Formula	Space group	Functional	Volume [Å3/atom]	experimental value
FeGeO3 clinopyroxene	C2/c	r2SCAN+U	11.5	volume = 11.41 Å³/atom (diffraction)